Calculated properties

the Zr3P(411) surface [P42/n, #86] was studied in PBEsol, where its work function φ equals 3.79 eV.

The S_i defect in Ba4HfO6 [R-3c, #167] was studied in r2SCAN, where its binding energy for single-S insertion equals -1.07 eV, its excess volume of the cell with one added S atom over the pristine cell equals 26.9 Å³ and its change in total magnetic moment of the cell on adding one S atom equals 0.00 Bohr magnetons.

Within r2SCAN+rVV10, InSn4Bi [C2/m, #12] is found to have a calculated bandgap of 0.00 eV.

Within r2SCAN, La2BiN [P21/m, #11] (spin-paired calculation) is found to have a formation energy of -1.50 eV atom⁻¹.

Y2Mo3Si4 [P21/c, #14] was studied in r2SCAN, where its D_calc equals 6.36 g/cc, its energy relative to competing phases equals 7 meV per atom, its atomisation energy per atom equals 5.55 eV atom⁻¹ and its density of states at the Fermi energy equals 0.32 per eV per atom.

Within r2SCAN, Ag2MgGeS4 [I-4, #82] is found to have an optical dielectric constant calculated with r2SCAN of 5.71.

Within r2SCAN+rVV10, the Li3Sb17S27(10-1) surface [P1, #1] (remark: perhaps lowered by a distortion) is found to have a specific surface energy of 0.36 J m-2.

Within r2SCAN, the Er2Al(012) surface [Pnma, #62] (remark: perhaps lowered by a distortion) is found to have a specific surface energy of 1.26 J m-2.

Na2Nb4O11 [Cc, #9] was studied in r2SCAN, where its average volume per atom equals 12.2 Å^3/atom. Experiment gives it a volume of 12.04 Å³/atom (300 K, diffraction).

the rhombohedral bismuth ferrite(11-20) surface [R3c, #161] (on: cation) was studied in r2SCAN+U, where its E_ads(CO) on a metal or metalloid ion equals -0.43 eV.

the MnPd7As2(118) surface [I4/mmm, #139] was studied in r2SCAN, where its work function φ equals 4.85 eV.

Within HSE06 with spin-orbit coupling, CdIn4As4Se [R3m] is found to have a difference between the direct and fundamental band gaps (HSE06+SOC) of 0.00 eV and a spin–orbit lowering of the HSE06 gap Eg of 0.13 eV.

Within the study of adsorption in HSE06+D4 (starting from r2SCAN+rVV10's structures), a (001) slab of BaS3 (barium trisulfide) [P-421m, #113] (slab: large) is found to have an adsorption energy of hydrogen from HSE06 with the D4 dispersion correction of 0.18 eV.

Within r2SCAN, YZrN2 [R-3m, #166] is found to have an elongation ratio of the Wulff shape of 1.01, a Wulff shape flatness of 1, a surface area fraction of the dominant form on the equilibrium crystal shape of 100 %, a weighted surface energy of the Wulff shape of 1.35 J m-2, a formation energy E_f of 5 nm NPs of -1.809 eV atom⁻¹ and a Wulff shape sphericity Ψ of 0.81.

Y3Pd2Ag3 [Cmcm, #63] (spin-paired calculation) was studied in r2SCAN+rVV10, where its formation energy equals -0.49 eV atom⁻¹.

AgCuCdSnSe4 [I-4, #82] was studied in HSE06, where its net spin moment equals 0.00 μB/atom.